{"formula": "anatase-type SnO2", "xc": "r²SCAN", "conduction-band effective mass [m₀]": 0.25, "experimental value": "SnO2 (P42/mnm): electron mass 0.3 m_e (density-of-states)"}
{"formula": "trigonal ordered ZnSe0.5Te0.5", "sg": "P3m1", "xc": "LDA", "conduction-band effective mass [m₀]": 0.08}
{"formula": "tetragonal ordered PbZr0.5Hf0.5O3", "sg": "P4/mmm", "case": "at 9 GPa", "xc": "GGA-PBE", "remark": "doubtful", "conduction-band effective mass [m₀]": 0.27}
{"formula": "Ba3HfTi2O9", "sg": "Pmm2", "xc": "PW91", "conduction-band effective mass [m₀]": 0.76}
{"formula": "monoclinic LiAuCo2O4", "sg": "C2/m", "xc": "GGA-PBEsol", "conduction-band effective mass [m₀]": 0.61}
{"formula": "trigonal ScLuAl2O6", "sg": "P-3m1", "xc": "GGA-PBE", "conduction-band effective mass [m₀]": 0.41}
{"formula": "monoclinic Pb3SnTi2O9", "sg": "Cm", "xc": "r²SCAN+SOC", "remark": "doubtful", "conduction-band effective mass [m₀]": 1.60}
{"formula": "CsInTi2O6", "sg": "P4/mmm", "case": "on the lattice of CsInHf2O6", "xc": "GGA-PBE", "remark": "doubtful: the gap is so narrow that the bands may be inverted", "conduction-band effective mass [m₀]": 0.28}
{"formula": "monoclinic GaAlInB5N8", "sg": "Pm", "case": "-2.25% biaxial strain in the (001) plane, other dimensions held", "xc": "GGA-PBEsol", "conduction-band effective mass [m₀]": 0.98}
{"formula": "monoclinic Li2P3", "sg": "C2/m", "xc": "rev-vdW-DF2", "conduction-band effective mass [m₀]": 0.31}
{"formula": "Sr3Hf2SnO9", "sg": "P4/mmm", "xc": "GGA-PBE", "conduction-band effective mass [m₀]": 0.42}
{"formula": "cubic SrTiO3", "xc": "r²SCAN", "conduction-band effective mass [m₀]": 0.61, "experimental value": "electron mass 1.8 mₑ (roughly, a density-of-states mass, at light doping, below 9 K, from the electronic specific heat, on Nb-doped single crystals)"}
{"formula": "GeSi9", "sg": "I-4m2", "xc": "GFN1-xTB (tight binding)", "remark": "doubtful", "conduction-band effective mass [m₀]": 0.35}
{"formula": "trigonal ordered Hf0.5Zr0.5S2", "sg": "P-3m1", "case": "-4.5% uniaxial strain along [1-100]", "xc": "LDA", "conduction-band effective mass [m₀]": 0.41}
{"formula": "triclinic Tl2SnSe3", "sg": "P-1", "case": "on the lattice of K2SnSe3", "xc": "GGA-PBE", "conduction-band effective mass [m₀]": 0.44}
{"formula": "MgIn2GeO6", "sg": "P-6m2", "xc": "r²SCAN", "conduction-band effective mass [m₀]": 0.20}
{"formula": "rhombohedral LiNbCl6", "sg": "R-3", "case": "-2.4% uniaxial strain along [0001], other dimensions held", "xc": "LDA", "conduction-band effective mass [m₀]": 1.34}
{"formula": "ordered In0.5Ga0.5S", "case": "sheet, +1% uniaxial strain along a shortest lattice vector, other dimensions held", "xc": "GGA-PBE", "conduction-band effective mass [m₀]": 0.24}
{"formula": "trigonal ordered Mg0.5Zn0.5O", "sg": "P3m1", "xc": "r²SCAN", "conduction-band effective mass [m₀]": 0.28}
{"formula": "SnS2", "case": "sheet, +1% biaxial strain in its plane", "xc": "LDA", "conduction-band effective mass [m₀]": 0.37}
{"formula": "orthorhombic ordered Sn0.5Si0.5O2", "sg": "Fmmm", "xc": "GGA-PBE", "conduction-band effective mass [m₀]": 0.53}
{"formula": "Mg3Zn2O5", "sg": "C2/m", "xc": "GLLB-SC", "conduction-band effective mass [m₀]": 0.35}
{"formula": "SnHfS4", "sg": "P3m1", "xc": "PBE+D3(BJ)", "conduction-band effective mass [m₀]": 0.57}
{"formula": "tetragonal ordered SrHf0.5Zr0.5O3", "sg": "P4/mmm", "xc": "GGA-PBE", "conduction-band effective mass [m₀]": 0.51}